| crystal | space group | case | method | remark | result | lab value |
|---|---|---|---|---|---|---|
| Co3Fe2Ni | Pmm2 | (1 1 0)-oriented surface, 4.0 Å film | MEAM (force field) | - | surface energy σ 1.95 J/m2 | - |
| Ir2GeSi | P21 | - | SevenNet-l3i5 (machine-learned potential) | - | lowest zone-center optical phonon frequency (negative if imaginary) 67.78 1/cm | - |
| B20 CrSi | - | (0 0 1)-oriented surface, 4.6 Å film | DFT-PBE | doubtful | surface energy σ 1.84 J/m2 | - |
| YAl2Ge2 | P-3m1 | neutral yttrium vacancy, 30-atom cell | DFT-PBEsol | - | avg. 1NN radial relaxation around the defect (+ outward, − inward) -0.099 Å; largest host-atom relaxation distance 0.109 Å | - |
| AuAl | - | (001) film, about 12 Å thick, with Cd for the outermost Al | DFT-PBEsol | - | electronic DOS in a window of about ±0.2 eV centered on the Fermi energy 0.292 states/eV per atom | - |
| CdGeN2 | P3m1 | (11-20)-oriented surface, 4.9 Å film | WC | - | ionization potential 5.29 eV | - |
| YScN2 | C2/m | hafnium substituting for yttrium, 1 in 8 | DFT-PBEsol | - | a-axis lattice constant 10.89 Å; unit-cell edge length b 3.286 Å; c-axis length 5.697 Å; average nearest-neighbor distance at the 6-coordinate dopant site 2.248 Å; relative change in volume per atom -1.797 % | - |
| In3GaSe4 | P3m1 | lead substituting for indium (site 1 of 3), 16.7% Pb | PBE+D3(BJ) | - | a-axis lattice constant 3.963 Å; c-axis length 16.46 Å; average nearest-neighbor distance at the 4-coordinate dopant site 2.952 Å; relative change in volume per atom -0.922 % | - |
| CaZrCo4Si4 | C2/m | - | SevenNet-l3i5 (machine-learned potential) | - | E_f -0.73 eV/atom | - |
| In6Se5S | Cm | 2D form, 1 layer | PBE0@PBE | - | calculated direct band gap 3.089 eV | - |
| Heusler NbRu2Al | - | neutral niobium vacancy, 32-atom cell | DFT-PBE | - | electronic DOS in a window of about ±0.4 eV centered on the Fermi energy 0.454 states/eV per atom | - |
| rutile SnO2 | P42/mnm | - | hybrid DFT (HSE06) | - | calculated direct band gap 2.762 eV | band gap = 3.6 eV (300 K, optical) |